AgPbI₃ (silver lead iodide) in Cmc2₁ was studied in rev-vdW-DF2, where its volume equals 39.6 Å³/atom. Within LDA, a (100)-oriented intermetallic Fe₅Pd₇ surface in C2/m (13.2 Å film) is found to have a work function of 4.48 eV. Within PBEsol, F_{O} in LiNbO3-type NiTiO₃ (1 in 24) (remark: not the ground state) is found to have a net spin moment of the cell of 15 μB and a largest spin moment on one atom of 1.487 μB. Within SOGGA11, Cd substituting for Zn in AgZnGa in I4mm (1 in 9) (remark: doubtful: it includes the strain energy of another functional's geometry) is found to have a substitution energy of 0.18 eV. Within optPBE-vdW, the (001) surface of LaFeAl4 in Pmma (20.7 Å film) is found to have a density of states within about 0.2 eV of the Fermi level of 0.660 states/eV per atom. Within PBEsol, neutral Cᵢ in intermetallic Pd₅Au in C2/m (36-atom cell) is found to have a density of states within about 0.4 eV of the Fermi level of 1.355 states/eV per atom. Within r2SCAN+SOC, Ge_{C} (site 4 of 6) in Ta₄NbV₃C₈ (tantalum niobium vanadium carbide) in Pmm2 (1 in 16) is found to have a substitution energy of 4.25 eV. Within r2SCAN, YInBi2 in P4/mmm is found to have a formation energy of -0.48 eV/atom. a (100)-oriented intermetallic BaMgAg₂In surface in I-4m2 (9.0 Å film) was studied in HISS, where its work function equals 3.24 eV. Neutral v_{N} in GaAlNP in P3m1 (36-atom cell, from the pure elements) was studied in LDA (remark: doubtful: it includes the strain energy of another functional's geometry), where its formation energy equals 2.96 eV. The (110) surface of Zr2InAl in Pmmm (10.0 Å film) was studied in HSE06, where its density of states within about 0.2 eV of the Fermi level equals 0.589 states/eV per atom. Within LDA, Pb substituting for Ge in Zr4Co7Ge6 in Im-3m (1 in 12) is found to have a density of states within about 0.4 eV of the Fermi level of 0.596 states/eV per atom. Within r2SCAN, C_{Se} (site 2 of 3) in enargite-type Cu₃PSe₄ (1 in 16) is found to have a substitution energy of 2.58 eV. Within r2SCAN, intermetallic Ti₄In₉Hg in Pm (close pair) (remark: doubtful: the average over energy may be far from the value at the Fermi level itself, and can even change the other way) is found to have a density of states within about 0.4 eV of the Fermi level of 0.671 states/eV per atom. Within PBEsol, Ga_{Ge} in Ba₃NiGe₂O₈ in P-3m1 (1 in 4) is found to have a computed gap between filled and empty levels of 0.000 eV. Neutral v_{Cu} (site 1 of 2) in intermetallic YCuAl₂ in C2/m (36-atom cell, from the pure elements) was studied in r2SCAN, where its formation energy equals 1.82 eV. Within GW (G₀W₀@r2SCAN), Sc_{Ga} in Ga₂Te₅ (gallium telluride) in I4/m (1 in 8) is found to have a computed widest gap near the Fermi level of 1.779 eV and a computed gap between filled and empty levels of 1.779 eV. Experimentally, Ga2Te5 (I4/m) has a smallest direct gap of 1.36 eV (film, optical absorption corrected for scattering). SnTiNb₂S₈ (tin titanium niobium sulfide) in Cm was studied in r2SCAN+D3(BJ), where its mean spacing of the layers equals 5.790 Å. The (11-20) surface of Ti₂FeCoSb₂ (titanium iron cobalt antimonide) in R3m (8.2 Å film) was studied in r2SCAN, where its largest spin moment on one atom equals 3.011 μB. Within r2SCAN, neutral Biᵢ in Sr₂AuBiO₆ (strontium gold bismuth oxide) in C2/m (50-atom cell, from the pure elements) is found to have a formation energy of 2.01 eV. Within PBEsol, Sc substituting for Al in Pb2AlTaO6 in Fm-3m (1 in 4) is found to have a lattice constant a of 7.908 Å, a mean distance from the doped site to its 6 nearest neighbours of 2.044 Å and a change in volume per atom of 3.098 %. intermetallic PtZn₃ in Pmmn was studied in r2SCAN, where its lattice constant a equals 4.373 Å, its lattice constant b equals 5.334 Å, its lattice constant c equals 4.811 Å, its density equals 11.58 g/cm³, its mean distance to the nearest neighbour equals 2.634 Å and its shortest distance between two atoms equals 2.608 Å. La2NiZnO6 in R-3 was studied in PBEsol, where its computed smallest direct gap equals 0.997 eV. The (110) surface of LaScGa2 in Fm-3m (5.0 Å film) was studied in HSE06, where its computed band gap equals 0.00 eV.